Calculated properties

## tetragonal LaY4Rh5 in #123
DFT-r2SCAN results
unscreened Drude ħω_p: 4.24 eV
smallest eigenvalue of the unscreened plasma frequency tensor: 4.15 eV
ħω of the lowest plasmon: 11.27 eV
plasmonic quality factor −ε_1/ε_2 at 633 nm: 0.40
solar absorptance α_s (opaque): 41 %
VLT (10 nm film): 42 %

## HfPd6Al5 in Immm
DFT-r2SCAN results
DOS at E_F with SOC: 0.36 per eV per atom

## tetragonal Ru(CO)6(BF4)2 in #87
r2SCAN+rVV10 shifted to the HSE06 gap results
static refractive index n(0): 1.60
electronic contribution to the dielectric constant: 2.57
RI at 589 nm: 1.62
birefringence Δn at long wavelengths: 0.001
double refraction for 589 nm light: 0.001
Abbe no.: 47

## monoclinic La2Nb2N5 in #12
DFT-r2SCAN results
CIELAB lightness L*: 59
CIELAB red-green coordinate a*: 1
b*: -5
C* value in CIELAB color space: 5

## orthorhombic Na3Ca2EuBiSb2 in #38
r2SCAN+rVV10 results
electric field gradient V_zz at Sb: -2.58 ×10²¹ V/m²
Sb-site field-gradient asymmetry parameter: 0.34
absolute value of eQV_zz/h at the antimony nucleus: 33.9 MHz
highest pure quadrupole resonance frequency of antimony: 9.96 MHz

## tetragonal ScPd3Al2 in #123
DFT-r2SCAN results
plasma frequency: 5.79 eV
rms Fermi velocity ⟨v_F²⟩^(1/2): 6.69 ×10⁵ m/s
λ × ρ_0: 10.9 ×10⁻¹⁶ Ω m²
ω_p,min: 4.41 eV
largest principal plasma frequency: 6.37 eV
best-axis ρλ: 8.77 ×10⁻¹⁶ Ω m²

## Nb6MnRh in Pm-3
DFT-r2SCAN results
largest on-site spin moment (sphere-integrated): 3.31 μB

## tetragonal WMnIr2 in #123
DFT-r2SCAN results
G: 174 GPa
Young modulus: 433 GPa
ν: 0.24
ρ_calc: 18.4 g/cm^3
hydrostatic bulk modulus: 281 GPa
universal elastic anisotropy index: 0.46

## orthorhombic AgNbO3 in #57
r2SCAN shifted to the HSE06 gap results
index of refraction for a-polarized light (589 nm): 2.48
refractive index n_b at 589 nm: 2.40
refractive index at 589 nm for light polarized along c: 2.50

## PuCdSb2 in P4/nmm
r2SCAN+rVV10 results
DOS at E_F with SOC: 1.00 per eV per atom

## tetragonal FeAuZn6 in #123
DFT-r2SCAN results
average QTAIM charge of Fe: 0.12 e
average QTAIM charge of Au: -0.88 e
average QTAIM charge of Zn: 0.13 e

## cubic Sr3Pt4Sn4 in #217
DFT-r2SCAN results
theoretical VBM–CBM gap: 0.0 eV

## V3NiP2 in Pmc21
DFT-r2SCAN results
E_f: -0.8 eV atom⁻¹

## tetragonal La5SbTe4 in #139
r2SCAN+rVV10 results
dip position in the reflection spectrum: 700 nm
dip reflectance: 19 %

## ZrNbAs in Pnma
DFT-r2SCAN results
CIELAB lightness L*: 78
CIELAB red-green coordinate a*: -1
b*: 4
C* value in CIELAB color space: 4

## hexagonal ZrMo2 in #194
DFT-r2SCAN results
cell volume per atom: 18 Å3/atom
measured: ZrMo2 (Fd-3m): volume = 18.20 Å³/atom (diffraction)

## Hf2FeGe2 in C2/m
DFT-r2SCAN results
density of states at the Fermi energy: 0.40 per eV per atom

## tetragonal HfZrRh6 in #123
DFT-r2SCAN results
density of states at the Fermi energy: 0.76 per eV per atom

## hexagonal TiCo6Ge6 in #191
DFT-r2SCAN results
remark: metallic, and in good metals electrons carry most of the heat
ratio of bulk to shear moduli (K/G): 1.69
longitudinal sound velocity v_L: 6.34 km s⁻¹
sound velocity v_T (shear mode): 3.64 km s⁻¹
average sound velocity: 4.05 km s⁻¹
Debye temperature: 518 K
lower limit of lattice thermal conductivity: 1.4 W m⁻¹ K⁻¹

## tetragonal Sc2Ru5SnB2 in #127
DFT-r2SCAN results
electric field gradient V_zz at B: 0.20 ×10²¹ V/m²
B-site field-gradient asymmetry parameter: 0.59
absolute value of eQV_zz/h at the boron nucleus: 0.196 MHz
highest pure quadrupole resonance frequency of boron: 0.104 MHz

## hexagonal HoHg2 in #191
DFT-r2SCAN results
optical absorption per unit volume of a small spherical particle in water between 400 and 700 nm: 19 μm²/μm³
optical absorption per unit volume of a small spherical particle in water between 700 and 1350 nm: 5.9 μm²/μm³

## tetragonal Cr3Ni12Cu in #123
DFT-r2SCAN results
J_s: 0.30 T
spin polarization at the Fermi level: 82 %

## hexagonal Ti3AsTe3 in #176
r2SCAN+rVV10 results
density of states at the Fermi energy: 0.41 per eV per atom

## TiTaFeIr in F-43m
DFT-r2SCAN results
cell volume per atom: 15 Å3/atom